DFT results

Calculations on Al3AsSb2 (P3m1) with GW (G₀W₀@PBE) yield a calculated Eg of 1.10 eV.

Calculations on Sr2FeTaO6 (P4/mmm) (+0.8% uniaxial strain along [100]) with SevenNet-0 (machine-learned potential) yield an energy relative to the unstrained structure of 0.693 meV/atom and a uniaxial stress σ (positive in tension) of 2.090 GPa.

With BLYP, we obtain for Ga6InN7 (R-3m) (at 6 GPa) (remark: doubtful) a hole effective mass (harmonic mean over directions) of 0.599 m_0.

Calculations on Ba4PbTi5O15 (P4/mmm) (-1.5% uniaxial strain along [110]) with DFT (PBE) yield an electron effective mass of 0.64 m_0.

Calculations on Sr4Sb2O (I4/mmm) (on the lattice of Sr4As2O) with DFT (PBE) (remark: without LO-TO splitting) yield a maximum zone-center phonon frequency (no LO-TO splitting) of 338 1/cm.

With DFT-LDA, we obtain for TaWSe4 (P-6m2) a D(E) averaged from about 0.2 eV below to about 0.2 eV above EF of 0.426 states/eV per atom.

Calculations on Au2CuGe3 (P-3m1) (+1.5% biaxial strain in the (0001) plane) with r2SCAN+D3(BJ) yield a D(E) averaged from about 0.4 eV below to about 0.4 eV above EF of 0.337 states/eV per atom, an energy relative to the unstrained structure of 4.078 meV/atom and an average in-plane normal stress (+ tensile, − compressive) of 2.495 GPa.

Calculations on AlGaAs2 (Pmc21) with DFT-LDA yield an atomic volume of 22.3 A^3/atom.

Calculations on PbMgSe2 (P3m1) (at 2 GPa) with HSE06@PBE yield a calculated minimum direct energy gap of 1.972 eV.

With DFT (PBEsol), we obtain for Li6CuZn (P-6m2) an atomic volume of 15.4 A^3/atom.

With PBE+D4, we obtain for In2Ga2SSe3 (P3m1) (-1% biaxial strain in the (0001) plane) an energy relative to the unstrained structure of 1.619 meV/atom and an average in-plane normal stress (+ tensile, − compressive) of -1.034 GPa.

With DFT (PBEsol), we obtain for Fe2Co5Pt3 (P3m1) a lattice constant a of 2.614 Å, a lattice constant c of 20.81 Å, a calculated density of 13.37 g/cm³ and an average nearest-neighbour interatomic distance of 2.485 Å.

Calculations on LiCa2Fe2 (C2/c) with DFT (PBE) yield a lattice constant a of 9.704 Å, a lattice parameter b of 5.825 Å, a lattice constant c of 8.221 Å and a β (conventional cell) of 103.3 deg.

With rSCAN, we obtain for MoRu (P-6m2) (at 7.5 GPa) a D(E) averaged from about 0.2 eV below to about 0.2 eV above EF of 0.819 states/eV per atom and a mean Fermi velocity ⟨vF⟩ of 5.436 10⁵ m/s.

With MACE-MPA-0 (machine-learned potential), we obtain for Na2LiNbO4 (P-6m2) (remark: without LO-TO splitting) a maximum zone-center phonon frequency (no LO-TO splitting) of 799 1/cm.

Calculations on BaSrZr2O6 (P4/mmm) (-0.75% biaxial strain in the (001) plane) with DFT (PBE) yield a relative change in the (001) interplanar spacing of 0.390 %.

With PET-OMat-S (machine-learned potential), we obtain for rutile GeO2 (P42/mnm) an atomic volume of 9.8 A^3/atom. In the lab, GeO2 (P42/mnm) shows a volume of 9.20 Å³/atom (diffraction).

Calculations on cotunnite-type SrH2 (Pnma) (-1.2% biaxial strain in the (001) plane) with DFT (PBE) yield a largest H–ligand distance in the first coordination shell of 3.025 Å and a relative change in the (001) interplanar spacing of 0.733 %.

With DFT-LDA, we obtain for calcium (Ca) (P63/mmc) an atomic volume of 38.1 A^3/atom. Experiment gives Ca (Fm-3m) a volume of 43.34 Å³/atom (diffraction).

With DFT (PBE), we obtain for BiCuSeO (P4/nmm) (+0.8% uniaxial strain along [100]) a lattice constant c of 9.048 Å, a calculated density of 8.598 g/cm³, an average nearest-neighbour interatomic distance of 2.434 Å, a shortest center-to-vertex distance in the Se coordination polyhedron of 2.522 Å and a largest Se–ligand distance in the first coordination shell of 2.529 Å. In the lab, unstrained BiCuSeO (ZrCuSiAs type, P4/nmm) shows a density of 8.9 g/cm³ (298 K, theoretical density from lattice parameters). In the lab, unstrained BiCuSeO (tetragonal layered, P4/nmm) shows a = 3.926, c = 8.925 Å (XRD refinement).

Calculations on CoPtCu (P3m1) (on the lattice of CoAgCu) with DFT (r2SCAN) yield a D(E) averaged from about 0.4 eV below to about 0.4 eV above EF of 0.713 states/eV per atom and a largest single-site spin moment (m_max) of 2.121 Bohr magnetons.

Calculations on Hf3SnS8 (P-3m1) (+3% biaxial strain in the (0001) plane) with GLLB-SC yield an electron effective mass of 0.67 m_0.

With PET-OMAD-S (machine-learned potential), we obtain for AlInGa2Sb4 (Pm) (-1.6% biaxial strain in the (001) plane) an energy relative to the unstrained structure of 4.561 meV/atom and an average in-plane normal stress (+ tensile, − compressive) of -1.505 GPa.

Calculations on PtTeSe (P3m1) with optB88-vdW yield an atomic volume of 24.1 A^3/atom.